Calculated properties

hcp Os by DFT (r2SCAN) → bulk elastic modulus 430 GPa [experiment: bulk modulus = 411 GPa (hcp, powder, 300 K, angle-dispersive XRD in diamond anvil cell)]
Ga-jadeite (GaNaSi2O6), (22-1) facet by DFT (r2SCAN) → surface energy per unit area 1.14 J/m²
CdSiAsP (I212121) by DD-r2SCANH with spin-orbit coupling → calculated E_gap 1.91 eV
AlLiTe2 (I-42d, #122) by hybrid DFT (HSE06) → calculated E_gap 3.13 eV